[HSE] Zn3InAlSe6 [R3, rhombohedral]: theoretical smallest direct gap = 2.338 eV, median energy of the optical transitions = 6.487 eV
[HSE] SrAg2Pd [Cmcm, orthorhombic]: formation energy = -0.37 eV/atom
[HSE] 87R-SiC, biaxial ε∥ = +2.4%, (11-20) plane: strain normal to the (11-20) plane = -0.668 %
[BEEF-vdW] Sr2TaNO3 [Immm, orthorhombic], under 6 GPa pressure (remark: doubtful): electron effective mass = 0.26 m_e
[r²SCAN] MgIn2HfO6 [R-3, rhombohedral], -1% uniaxial strain parallel to [1-100]: electron effective mass = 0.35 m_e
[GGA-PBEsol] Ta3W3Cr2 [Immm, orthorhombic]: bulk modulus = 260 GPa
[GGA-PBEsol] ordered Sn0.25Ge0.75S0.5Te0.25Se0.25 [Cm, monoclinic], under 1.5 GPa pressure: volume = 22.0 Å³/atom
[HSE] IrNi5 [P-62m], +1.5% biaxial strain in the (0001) plane, other dimensions held: density of states within about 0.2 eV of the Fermi level = 0.340 states/eV per atom, spin polarisation near the Fermi level = -38.19 %, largest spin moment on one atom = 1.008 μB
[GGA-PBEsol] Sc2OsAu [P4/mmm]: density of states within about 0.2 eV of the Fermi level = 0.461 states/eV per atom, mean Fermi velocity = 5.848 10⁵ m/s, shear modulus (Hill average) = 56.52 GPa, Young's modulus (Hill average) = 149.4 GPa, elastic constant C11 = 236.4 GPa, elastic constant C12 = 93.78 GPa
[HSE] NaNbO3 [P4mm]: theoretical smallest direct gap = 4.078 eV [experiment: NaNbO3 (Pbcm): smallest direct gap 4.45 eV (295 K, spectroscopic ellipsometry)]
[rSCAN] ordered Mg0.5Cd0.5S [P3m1, trigonal]: formation energy = -1.24 eV/atom
[GFN1-xTB (tight binding)] Zr2NiS4 [Cm] (remark: doubtful: it relaxed to a cell whose proportions differ from the given one's by over 8%): volume = 20.5 Å³/atom
[GGA-PBEsol] HfSn2S6, 2D sheet, biaxial strain ε∥ = +4.8%: energy relative to the unstrained cell = 43.25 meV/atom, mean in-plane stress, positive in tension = 3.403 N/m
[PET-OMAD-S (machine-learned potential)] LuPdAl [Pnma, orthorhombic], +3% uniaxial strain parallel to [001]: energy relative to the unstrained cell = 4.937 meV/atom, uniaxial stress, positive in tension = 2.696 GPa
[r²SCAN] ordered Hf0.25Ti0.75Al2 [Cm, monoclinic]: density of states within about 0.4 eV of the Fermi level = 0.413 states/eV per atom
[r²SCAN] ZrMn3Pd12 [P4/mmm, tetragonal]: magnetic moment = 0.90 μB/atom
[rVV10] CuCoSe2 [P-4m2, tetragonal], fixed MnCoSe2 cell: mean distance to the nearest neighbour = 2.422 Å, mean distance from the Cu site to its 8 nearest neighbours = 2.543 Å
[GGA-PBEsol] Sc2CoIn8 [P4/mmm, tetragonal]: elastic constant C33 = 124.3 GPa, elastic constant C44 = 27.17 GPa, Poisson's ratio (Hill average) = 0.308, longitudinal speed of sound in a polycrystal = 3.923 km/s, transverse speed of sound in a polycrystal = 2.068 km/s, elastic Debye temperature = 249.3 K
[GGA-PBEsol] Sr4Zr3O10 [I4/mmm, tetragonal], uniaxial ε_[110] = +2%, ε⊥ = 0: theoretical smallest direct gap = 3.323 eV
[OFR2] BaVS3 [Cmc2_1, orthorhombic]: theoretical band gap = 0.00 eV
[PET-OMAD-S (machine-learned potential)] SrMgPt4Sn2 [R-3m], +1.5% uniaxial strain along [0001]: volume = 20.0 Å³/atom
[PET-MAD-S 1.6 (machine-learned potential)] HfVSb [I4/mmm, tetragonal] (remark: without LO-TO splitting): highest zone-center phonon = 272 cm-1
[GGA-PBEsol] Mn3FeCo4 [P4/mmm]: shear modulus (Hill average) = 115.7 GPa, Young's modulus (Hill average) = 295.4 GPa, elastic constant C11 = 335.7 GPa, elastic constant C12 = 163.2 GPa, elastic constant C13 = 162.7 GPa, elastic constant C33 = 334.3 GPa
[optB88-vdW] MgPtNiIn [F-43m]: volume = 16.3 Å³/atom